DFT results

Crystal  Space group  Case  Functional  Remark  Result  experiment
In$_3$O$_6$Y  Pm  -  DFT-PBEsol  -  V/N 12.5 A^3/atom  -
Ge$_2$MgO$_5$  Cmcm  -  DFT-PBE  -  Hill shear modulus 71.75 GPa; VRH-averaged elastic modulus E 187.1 GPa; ν$_{VRH}$ 0.304; polycrystalline longitudinal sound velocity 7.372 km s⁻¹; polycrystalline transverse sound velocity 3.911 km s⁻¹; θ$_D$ from elastic constants 584.3 K  -
Au$_2$CaCd(110)  Fm$\bar{3}$m  thickness t = 9.7 Å  DFT (r2SCAN)  -  work function Φ 3.40 eV  -
GeMgMn  -  thin film exposing the (001) face, around 13 angstroms thick, outermost magnesium swapped out for gallium  DFT-PBEsol  -  work function Φ 4.83 eV  -
Cu$_5$Ir  C2/m  -  DFT-PBE  -  D(E) averaged from about 0.2 eV below to about 0.2 eV above E$_F$ 0.569 states/eV per atom  -
disilver sulfide(100)  Cmcm  thickness t = 7.0 Å  DFT-PBEsol  -  electron affinity χ 4.25 eV  Ag2S (P21/c): electron affinity 3.66 eV
tungstenite (tungsten(IV) sulfide)  P6$_3$/mmc  ultrathin sheet, 2-layer-thick film  r²SCAN+rVV10  -  calculated smallest direct gap 1.975 eV  bulk WS2 (P63/mmc): smallest direct gap 1.98 eV (300 K, A exciton transition energy, exciton binding not added)
Al$_2$InN$_5$Sc$_2$  R3m  -  DFT-PBE  -  ΔH$_f$ -1.09 eV atom⁻¹  -
Ta2W3CN4  P-6m2  O substituting for N (next to 6 W), 8.33% O  DFT-PBEsol  -  D(E) averaged from about 0.4 eV below to about 0.4 eV above E$_F$ 0.381 states/eV per atom  -
TaAl3  Pm-3m  Cu substituting for Al, 1 in 24  DFT-PBE  -  a 3.989 Å; ⟨d⟩ from the doped site to its 12 NNs 2.801 Å; relative change in volume per atom -0.800 %  -
wolframite nickel tungsten oxide(001)  -  thickness t = 4.9 Å  DFT (LDA)  doubtful  mean NN distance 1.798 Å; height difference between the highest and lowest nuclei in the film 4.135 Å; shortest interatomic distance 1.745 Å  -
GaInO$_3$  R$\bar{3}$  -  DFT (r2SCAN)  -  V/N 11.1 A^3/atom  GaInO3 (P63/mmc): volume 11.42 Å³/atom (diffraction)
MoSi2-type Ti$_2$Zn(001)  I4/mmm  thickness t = 10.7 Å  DFT-PBE  -  work function Φ 4.02 eV  -
Al$_8$CuPt$_3$  Cmmm  Ga replacing Al (Ga$_{Al}$) (next to 4 Pt), substitution level 1/16  DFT-PBE  doubtful: it includes the strain energy of another functional's geometry  ΔE$_{sub}$ 0.47 eV  -
tetragonal PdO  P42/mmc  neutral O vacancy, 32-atom cell  DFT (r2SCAN)  -  calculated HOMO-LUMO energy gap ΔE$_{HL}$ 0.018 eV  -
Ga2AlP3  P3m1  Pb substituting for Ga (site 3 of 4), 1 in 12  DFT-PBEsol  doubtful  total spin moment per cell 0.250 μ_B; maximum local spin moment 0.027 μ_B  -
C$_3$Hf$_2$Zr$_2$  R3m  Cl replacing C (Cl$_{C}$) (site 3 of 3), x_Cl = 16.7%  DFT-PBEsol  -  D(E) averaged from about 0.4 eV below to about 0.4 eV above E$_F$ 0.486 states/eV per atom  -
CSnTi$_2$ MAX phase  -  neutral Ti-site vacancy (V$_{Ti}$), simulation box of 32 atoms  DFT-PBE  -  D(E) averaged from about 0.4 eV below to about 0.4 eV above E$_F$ 0.408 states/eV per atom  -
LaLuO3  P21/m  -  DFT-PBEsol  -  electron effective mass m* 1.32 m₀  -
epsilon-iron monosilicide(001)  -  thickness t = 11.0 Å  DFT-PBEsol  doubtful  work function Φ 4.65 eV  -
FeB-type hafnium monosilicide(100)  Pnma  thickness t = 6.8 Å  DFT-PBEsol  -  mean NN distance 2.522 Å; height difference between the highest and lowest nuclei in the film 5.195 Å; shortest interatomic distance 2.414 Å  -
FeB-type titanium monosilicide  Pnma  neutral Si-site vacancy (V$_{Si}$), Si-rich case, periodic cell with 32 atoms  DFT (r2SCAN)  -  E$_{form}$ 2.88 eV  -
ordered Si$_{0.5}$Ge$_{0.5}$  R3m  Mn replacing Si (Mn$_{Si}$) (next to 1 Ge and 3 Si), 6.25% Mn doping, in-plane biaxial strain of +2.4%, (0001) orientation (pseudocubic {111})  DFT-PBEsol  -  total spin moment per cell 3.009 μ_B; maximum local spin moment 2.954 μ_B  -
H4Pb2CuO4BrCl  P4mm  -  DFT-PBEsol  -  magnetic moment 0.08 μB per atom  -
ordered Hf$_{0.4}$Zr$_{0.6}$S$_2$  C2/m  -  vdW-DF-cx  doubtful: differences from other cells or methods may come from unequal k-meshes, smearings or other settings  directional harmonic mean hole mass ⟨1/m$_h$*⟩⁻¹ 0.773 m₀  -
GeN$_2$OSi  P2$_1$  -  DFT-PBEsol  -  avg. distance from Si to its 4 NNs 1.708 Å; avg. distance from Ge to its 4 NNs 1.814 Å  -
Al2Cu  P-3m1  -  PBEsol+D3  -  calculated band-gap energy 0.00 eV  Al2Cu (Al2Cu type, I4/mcm): band gap 0 eV (a metal, no gap)
AlILiP  R3m  -  vdW-DF-cx  doubtful  D(E) averaged from about 0.2 eV below to about 0.2 eV above E$_F$ 0.127 states/eV per atom  -
tiemannite (mercury(II) selenide)  -  (110) slab, thickness t = 6.6 Å  RPBE  -  electron affinity χ 4.45 eV  -
rutile (titanium(IV) oxide)  -  (100) slab, thickness t = 11.5 Å  DFT (LDA)  -  γ$_{surf}$ 1.20 J/m^2  TiO2 (rutile, P42/mnm): mean surface energy 2.2 J/m² (anhydrous surface)
Pb$_2$Rh(101)  I4/mcm  thickness t = 11.0 Å  WC  doubtful: it includes the strain energy of another functional's geometry  γ$_{surf}$ 0.74 J/m^2  -
trirutile magnesium ditantalate(001)  -  thickness t = 4.6 Å  DFT (LDA)  doubtful: it includes the strain energy of another functional's geometry  γ$_{surf}$ 3.24 J/m^2  -